First-principles data

Q: What does r²SCAN+U give for monoclinic Bi2Mn2O7 (C2/m)?
A: The maximum local moment m_max is 4.09 μ_B, the volume magnetization μ0M is 0.00 T, the unsigned degree of spin polarisation at EF is 0.00 % and the E(lowest non-FM order) − E(FM) is -30 meV per magnetic atom.

Task: estimate the r²SCAN+U result for triclinic Cu5Cr2O10 (P-1).
Answer: volume per atom 11.8 Å^3/atom

Q: What does DFT-HSE06 give for TlAuS2 (P4/mbm)?
A: The heat of formation is -0.18 eV/atom.

In the lab, SrMo6S8 (R-3) shows a volume of 18.81 Å³/atom (diffraction).
Q: What does DFT-r2SCAN give for Chevrel-phase SrMo6S8?
A: The volume per atom is 19.4 Å^3/atom.

Q: What does DFT-r2SCAN give for rhombohedral Sr2BiIrO6 (R-3)?
A: The net magnetization is 0.00 μB per atom.

Task: estimate the DFT-HSE06 result for pyrite-type SiN2.
Answer: calculated min. direct gap 7.34 eV

Q: What does r²SCAN+rVV10, harmonic give for orthorhombic TaSe5 (Cmcm)?
A: The r2SCAN frequency of the lowest optical mode at Γ (negative values denote imaginary frequencies) is 21 cm^-1, the r2SCAN maximum zone-center phonon frequency without the nonanalytic correction is 313 cm^-1, the softest cell-doubling zone-boundary phonon in r2SCAN (imaginary frequencies given as negative) is -81 cm^-1, the max. imag. phonon freq. (r2SCAN, listed as negative, 0 if none) is -81 cm^-1 and the r²SCAN maximum phonon frequency ω_max is 313 cm^-1.

Task: estimate the BEEF-vdW against the same mixture relaxed again result for tetragonal Nb4N5 (I4/m) (compare: mixture).
Answer: BEEF-vdW energy relative to the mixture of competing phases 24 meV atom⁻¹

Task: estimate the DFT-r2SCAN result for monoclinic TiMn3 (Cm).
Answer: volume per atom 14.1 Å^3/atom

Q: What does DFT-r2SCAN give for tetragonal Li2NiGe2 (P4/mbm)?
A: The calculated VBM–CBM gap is 0.00 eV.

Task: estimate the r²SCAN+rVV10 result for the (30-2) surface plane of monoclinic SnI2Cl2 (C2/c).
Answer: surface formation energy 0.11 J/m^2

Q: What does DFT-HSE06 give for triclinic ordered CuIn0.5Al0.5Se1.5S0.5 (P1)?
A: The calculated VBM–CBM gap is 1.59 eV.

Task: estimate the Boltzmann equation in r²SCAN result for cubic Ba2AuBi (Fm-3m) (temperature: 300).
Answer: r2SCAN Boltzmann-equation mean phonon linewidth relative to frequency at 300 K 20.80 %

Task: estimate the r²SCAN+U result for monoclinic NdVO3 (P21/m).
Answer: heat of formation -3.22 eV/atom

Task: estimate the DFT-r2SCAN result for rhombohedral Sr4NiRe2O12 (R-3m) (remark: not an altermagnet).
Answer: spin polarisation of the current along its most favourable direction 0.00 %, maximum altermagnetic spin splitting 0.00 eV and average altermagnetic spin splitting 0.000 eV

Q: What does r²SCAN+U give for rhombohedral ZnFe(CO3)2 (R-3)?
A: The E(lowest collinear) − E(spin spiral) is 0.0 meV per magnetic atom, the angle away from parallel or antiparallel alignment for the spiral's nearest rotating spins is 0.00 degrees and the spin rotation per unit length along the spiral propagation direction is 0 ° per nm.

Q: What does DFT-r2SCAN give for the (102) surface plane of orthorhombic ZrMoN2 (Pnma)?
A: The surface formation energy is 2.15 J/m^2.

Q: What does DFT-r2SCAN give for the (11-21) surface plane of hexagonal LuRuGe (P-62m)?
A: The surface formation energy is 1.74 J/m^2.

Task: estimate the the RPA on formation and cohesion (on r²SCAN's orbitals) result for AlB2-type BaGa2.
Answer: RPA atomization energy per atom 2.95 eV/atom and formation energy from exact exchange plus RPA correlation (EXX+RPA) -0.532 eV/atom

Q: What does DFT-r2SCAN give for α-PbO2-type calcium chloride?
A: The modulus of rigidity (G) is 12 GPa and the elastic modulus is 32 GPa.

Q: What does DFT-r2SCAN give for the (102) surface plane of tetragonal CaNi2SnAs (I4mm) (no spin)?
A: The surface formation energy is 0.84 J/m^2.

Task: estimate the DFT-HSE06 result for double perovskite La2MgGeO6.
Answer: volume per atom 11.7 Å^3/atom

Experimentally, Sr(N3)2 (Fddd) has a formation enthalpy of 7.193 kJ/mol, or 0.01065 eV/atom (thermochemical measurement).
Q: What does DFT-r2SCAN give for orthorhombic strontium azide (Fddd)?
A: The heat of formation is -0.23 eV/atom.

Q: What does DFT-r2SCAN give for orthorhombic TbYAl (Pnma) (no spin)?
A: The bulk elastic modulus is 56 GPa.